DFT results

* γ-titanium monoaluminide: optB88-vdW volume 16 Å³/atom
* Zr2CP (P-3m1): DFT-LDA volume 15 Å³/atom
* cubic Cu (copper) (Fm-3m), +2.25% biaxial strain in the (001) plane: r2SCAN meta-GGA volume 12 Å³/atom; vs lab value: unstrained Cu (Fm-3m): volume 11.81 Å³/atom (diffraction)
* cubic Mg8Pb3Ge (Pm-3m): GGA-PBEsol volume 25 Å³/atom
* hcp zinc metal: PET-MAD-S 1.6 (machine-learned potential) (remark: doubtful: it relaxed to a cell whose proportions differ from the given one's by over 8%) volume 15 Å³/atom; vs lab value: volume 15.21 Å³/atom (diffraction)
* NiAs-type IrSn (P63/mmc), +1.6% biaxial strain in the (0001) plane: PET-OMat-S (machine-learned potential) volume 20 Å³/atom; vs lab value: unstrained IrSn (P63/mmc): volume 19.05 Å³/atom (diffraction)
* marcasite-type ruthenium diarsenide: PET-OMat-S+D3(BJ) (machine-learned potential) volume 17 Å³/atom; vs lab value: volume 16.61 Å³/atom (diffraction)
* sphalerite zinc monoselenide, -1% uniaxial strain along [111]: Stillinger-Weber (force field) volume 23 Å³/atom; vs lab value: unstrained ZnSe (F-43m): volume 22.55 Å³/atom (diffraction)
* chalcopyrite-type LiPN2: MACE-MPA-0 (machine-learned potential) volume 10 Å³/atom; vs lab value: volume 9.31 Å³/atom (diffraction)
* half-Heusler yttrium platinum antimonide: GGA-PBEsol volume 23 Å³/atom; vs lab value: volume 23.05 Å³/atom (diffraction)
* rock-salt SrTe (Fm-3m): SevenNet-0 (machine-learned potential) volume 38 Å³/atom
* hexagonal close-packed elemental thallium: GGA-PBE volume 31 Å³/atom; vs lab value: volume 28.57 Å³/atom (297 K, diffraction)
* tetragonal TiTaNb2N4 (P4mm): PET-OMat-S (machine-learned potential) volume 11 Å³/atom
* rhombohedral RbYS2 (R-3m): DFT-LDA volume 25 Å³/atom; vs lab value: volume 26.95 Å³/atom (302 K, diffraction)
* tetragonal LaRu2Si2 (I4/mmm): r2SCAN meta-GGA volume 18 Å³/atom
* 2H-zinc(II) sulfide, +0.75% biaxial strain in the (0001) plane: GGA-PBEsol volume 19 Å³/atom; vs lab value: unstrained ZnS (P63mc): volume 19.81 Å³/atom (diffraction)
* cubic CaZn3O4 (P-43m): SevenNet-l3i5 (machine-learned potential) volume 14 Å³/atom
* PdAg2Sn (Fm-3m): GGA-PBEsol volume 17 Å³/atom
* fcc calcium metal (Fm-3m): DFT-LDA volume 38 Å³/atom; vs lab value: volume 43.63 Å³/atom (299 K, diffraction)
* tetragonal NbTa2VC4 (P4/mmm): r2SCAN meta-GGA volume 11 Å³/atom
* zinc-blende CdTe (F-43m), +1.5% biaxial strain in the (001) plane: DFT-LDA volume 33 Å³/atom; vs lab value: unstrained CdTe (F-43m): volume 34.01 Å³/atom (diffraction)
* tetragonal Ga3Sb2As (I-4m2): GGA-PBE volume 28 Å³/atom
* trigonal Pt2Al3 (P-3m1): GGA-PBEsol volume 16 Å³/atom
* antifluorite Na2S (Fm-3m), at 1.5 GPa: PET-MAD-S 1.6 (machine-learned potential) volume 22 Å³/atom; vs lab value: Na2S (Fm-3m) at ambient pressure: volume 23.39 Å³/atom (diffraction)
* zinc-blende boron nitride, +1.2% uniaxial strain along [001]: non-SCC DFTB (tight binding) volume 6 Å³/atom; vs lab value: unstrained BN (F-43m): volume 5.91 Å³/atom (diffraction)
* 3C-metallic silver: GGA-PBEsol volume 17 Å³/atom; vs lab value: volume 17.06 Å³/atom (diffraction)
* trigonal ordered Ga0.5Al0.5N (P3m1), +2% biaxial strain in the (11-20) plane: GGA-PBEsol volume 11 Å³/atom
* rhombohedral TaTiC (R3m): GGA-PBE volume 14 Å³/atom
* cubic ScPt2 (Fd-3m): DFT-LDA volume 17 Å³/atom
* antifluorite Mg2Sn (Fm-3m): revPBE volume 27 Å³/atom; vs lab value: volume 25.80 Å³/atom (diffraction)
* rock-salt LaS (Fm-3m): r2SCAN meta-GGA volume 26 Å³/atom; vs lab value: volume 25.08 Å³/atom (diffraction)
* cubic BaHg (Pm-3m): GGA-PBEsol volume 34 Å³/atom